Simulation summary

Si3As4 (space group P-43m, no. 215) by HSE06 => calculated energy band gap 0.89 eV
Ga2V3O8 (space group Cmce, no. 64) by HSE06 => calculated energy band gap 0.95 eV
RbLuZnSe3 (space group Cmcm, no. 63) by an optimally tuned hybrid with spin-orbit coupling => calculated energy band gap 3.76 eV
In4Sb3As (space group P-43m, no. 215) by QSGW => calculated energy band gap 0.29 eV
Ti6C3O2 (space group C2/m, no. 12) by r2SCAN => calculated energy band gap 0.00 eV
KAgTe (space group P4/nmm, no. 129) by HSE06 => calculated energy band gap 1.62 eV
Mg2ZnSe2S (space group Cmc21, no. 36) by HSE06 => calculated energy band gap 3.54 eV
CuScS2 (space group P3m1, no. 156) by r2SCAN+rVV10 => calculated energy band gap 1.06 eV; vs lab value: band gap = 2.05 eV (powder, diffuse reflection spectroscopy)
Th2S3-type titanium sesquioxide, start: r²SCAN by GW (G0W0@r2SCAN) => calculated energy band gap 0.55 eV; vs lab value: Ti2O3 (corundum, R-3c): band gap = 0.1 eV (earlier experiment)
CdZn15Ge16As8P24 (space group P1, no. 1) by r2SCANh => calculated energy band gap 1.83 eV
Sb4Te3Se3 (space group Cm, no. 8) by HSE06 => calculated energy band gap 0.35 eV; vs lab value: Sb2Se1.5Te1.5 (alloy): optical gap = 0.09 eV (optical properties)
CdPuO4 (space group Cmmm, no. 65) by r2SCAN => calculated energy band gap 0.73 eV
HgGeSb2 (space group I-42d, no. 122) by HSE06+D3 => calculated energy band gap 0.00 eV
Ca4Bi6O13 (space group Amm2, no. 38) by HSE06 => calculated energy band gap 2.90 eV; vs lab value: band gap = 2.82 eV (powder, diffuse reflectance)
Ag2GaAlSe4 (space group I-4, no. 82) by DD-RSH-CAM with spin-orbit coupling => calculated energy band gap 2.35 eV
ZrMo31S64 (space group P-6m2, no. 187) by r2SCAN+rVV10 => calculated energy band gap 0.06 eV
NiSi64 (space group R-3m, no. 166) by HSE06 => calculated energy band gap 0.89 eV
hafnium carbodiimide (space group Pbcn, no. 60) by DD-r2SCANH with spin-orbit coupling => calculated energy band gap 4.81 eV
HfV3O9 (space group Cc) by r2SCANh => calculated energy band gap 1.42 eV
Li16Tl15Zn16PtS32 (space group P1, no. 1) by r2SCANh => calculated energy band gap 1.71 eV
NiGeF6 (space group R-3) by HSE06 => calculated energy band gap 6.38 eV
rhombohedral Bi2Te3 (space group R-3m) by HSE06 => calculated energy band gap 0.70 eV; vs lab value: band gap = 0.13 eV (rhombohedral tetradymite, earlier experiments)
Sc6Mg2O (space group Fm-3m) by r2SCAN+rVV10 => calculated energy band gap 0.00 eV
ErAgTe2 (space group P-421m, no. 113) by HSE06 (remark: 4f levels left out) => calculated energy band gap 1.41 eV